Simulation summary

Experimentally, unstrained Sn (I41/amd) has a band gap of 0 eV (a metal, no gap). Within GGA-PBE, beta-Sn (+1.6% biaxial strain parallel to (001)) is found to have a calculated band-gap energy of 0.00 eV.
calcite-type CMgO$_{3}$ was studied in TPSS, where its calculated band-gap energy equals 5.23 eV.
Within r²SCAN, Pd2BC2 (I4/mmm) is found to have a calculated band-gap energy of 0.00 eV.
In experiments on unstrained Ga0.5In0.5P (alloy, F-43m), the band gap is 1.98 eV. GaInP$_{2}$ (#156) (under uniaxial strain of +1.2% in the [0001] direction) was studied in GW (G₀W₀@PBE), where its calculated band-gap energy equals 1.35 eV.
Within LDA, Ag$_{2}$InMg (#225) is found to have a calculated band-gap energy of 0.00 eV.
Experimentally, AlNi (Pm-3m) has a band gap of 0 eV (CsCl structure, metallic, no gap). β-AlNi was studied in LAK, where its calculated band-gap energy equals 0.00 eV.
Within B3LYP, C$_{2}$SiZr (#156) is found to have a calculated band-gap energy of 1.98 eV.
Within GLLB-SC, K$_{4}$P$_{2}$Zn (#166) is found to have a calculated band-gap energy of 3.26 eV.
CdSnSeTe (P3m1) was studied in GGA-PBEsol, where its calculated band-gap energy equals 0.00 eV.
In the lab, Si (Fd-3m) at ambient pressure shows a band gap of 1.1 eV (bulk). Within GW (G₀W₀@PBE), c-Si (P = 4 GPa) is found to have a calculated band-gap energy of 1.00 eV.
In the lab, BrNa (Fm-3m) shows a band gap of 7.1 eV. rock-salt BrNa was studied in GGA-PBEsol, where its calculated band-gap energy equals 4.06 eV.
Experiment gives ILi (Fm-3m) a band gap of 5.9 eV. cubic ILi was studied in HSE, where its calculated band-gap energy equals 5.35 eV.
Within WC, GaGeHSr (#156) (+1% biaxial strain parallel to (0001)) is found to have a calculated band-gap energy of 0.17 eV.
Within HSE06@PBE, AlGa$_{3}$P$_{4}$ (#115) (using the Ga$_{3}$AlAs$_{4}$ cell parameters) is found to have a calculated band-gap energy of 1.95 eV.
Within GFN1-xTB (tight binding), CGe (#166) (+2.4% equibiaxial strain in (0001), other strain components zero) is found to have a calculated band-gap energy of 0.94 eV.
Within PBE0@PBE, antifluorite K$_{2}$Se (P = 3 GPa) is found to have a calculated band-gap energy of 4.10 eV.